- Hf2FePtSb2 (I-42d), -1.2% biaxial strain in the (001) plane: DFT (r2SCAN) theoretical direct band gap 1.477 eV
- NaBaLaBr6 (P3): hybrid DFT (HSE06) volume per atom 30.9 Å3/atom
- NaScTe2 (R-3m): DFT (PBEsol) elastic modulus C33 51.36 GPa, elastic modulus C44 20.23 GPa, VRH Poisson's ratio 0.252, longitudinal wave speed c_L in a polycrystal 3.639 km s⁻¹, aggregate shear-wave velocity V_S 2.095 km s⁻¹, θ_D from the mean sound velocity 228.2 K
- Cu3S2Se (P-4m2): DFT (PBEsol) volume per atom 17.9 Å3/atom
- L12 Pd3Ti (Pm-3m): DFT (PBEsol) (remark: without LO-TO splitting) highest optical phonon frequency at Γ 219 cm⁻¹
- SnGePb8 (Imm2): PET-OMat-S (machine-learned potential) (remark: without LO-TO splitting) highest optical phonon frequency at Γ 153 cm⁻¹
- ordered NaPt2Se0.5S2.5 (Cm): PET-OMat-S (machine-learned potential) lowest q = 0 optical phonon frequency ν_opt (minus sign if imaginary) 66.06 cm⁻¹
- CrPd2PtNi4 (P4/mmm): DFT (PBEsol) (remark: not the ground state) compression modulus 216 GPa
- SnZnMn6N2 (P4/mmm), uniaxially strained by +2% along [100]: DFT (PBEsol) volume per atom 10.9 Å3/atom
- ZnCu4Hf (F-43m), uniaxially strained by -1% along [110]: DFT-LDA theoretical bandgap 0.00 eV
- UH2O4 (Cmce), +3% biaxial strain in the (100) plane: DFT (r2SCAN) (remark: doubtful) direction-averaged hole mass m_h (harmonic mean) 2.075 m₀
- AgVF6 (R-3): DFT (r2SCAN) elastic modulus C33 31.06 GPa, elastic modulus C44 16.48 GPa, VRH Poisson's ratio 0.309, longitudinal wave speed c_L in a polycrystal 2.770 km s⁻¹, aggregate shear-wave velocity V_S 1.456 km s⁻¹, θ_D from the mean sound velocity 202.7 K
- InGaMgO4 (R3m), +0.8% biaxial strain in the (0001) plane: DFT (PBEsol) m_e* 0.24 m₀
- AgCaAs (I41md): DFT (r2SCAN) electronic density of states near the Fermi level (within about 0.2 eV) 0.204 states/eV per atom, polycrystalline shear modulus in the Voigt-Reuss-Hill approximation 14.60 GPa, E_VRH 40.52 GPa, total energy with respect to the P63mc structure 103.6 meV atom⁻¹, VRH Poisson's ratio 0.388, longitudinal wave speed c_L in a polycrystal 3.890 km s⁻¹
- CrWSi4C6 (P3m1), under biaxial strain of +1.6% in the (0001) plane: MS0 net magnetic moment μ 0.17 μB per atom
- LuN2 (Fm-3m), in the NpN2 lattice: DFT (PBEsol) electronic density of states near the Fermi level (within about 0.2 eV) 1.217 states/eV per atom, avg. Fermi velocity v_F 3.655 10⁵ m/s, elastic modulus C12 307.1 GPa, elastic modulus C44 55.76 GPa
- Co3Fe4 (I4/mmm), at a pressure of 8 GPa: DFT (PBEsol) lattice parameter a 2.766 Å, c 19.42 Å, density ρ 8.947 g cm⁻³, mean nearest-neighbour (NN) spacing 2.396 Å, minimum distance from Co to its nearest neighbors 2.394 Å, largest Co–ligand distance in the first coordination shell 2.399 Å
- CoCr3 (Pm-3n): OFR2 electronic density of states near the Fermi level (within about 0.2 eV) 1.218 states/eV per atom, DOS spin polarization near E_F -12.80 %, maximum site-projected spin moment 0.967 μ_B
- Ni7Hf (P-6m2): WC net magnetic moment μ 0.13 μB per atom
- higher manganese silicide Mn4Si7, uniaxially strained by +0.8% along [001]: DFT (r2SCAN) volume per atom 11.7 Å3/atom; vs experimental value: unstrained Mn4Si7 (P-4c2): volume 12.16 Å³/atom (diffraction)
- Al3Co4Si (P4/mmm): PBEsol+SOC electronic density of states near the Fermi level (within about 0.2 eV) 0.519 states/eV per atom, maximum site-projected spin moment 0.444 μ_B, maximum absolute local orbital moment 0.013 μ_B
- NiAs-type PdTe: HSEsol electronic density of states near the Fermi level (within about 0.2 eV) 0.381 states/eV per atom, avg. Fermi velocity v_F 7.474 10⁵ m/s
- Ga4V2Sc (I4/mmm), at a pressure of 8 GPa: DFT (PBEsol) volume per atom 14.3 Å3/atom
- OsBaGeO6 (P-31m): MACE-MPA-0 (machine-learned potential) E_f -1.75 eV/atom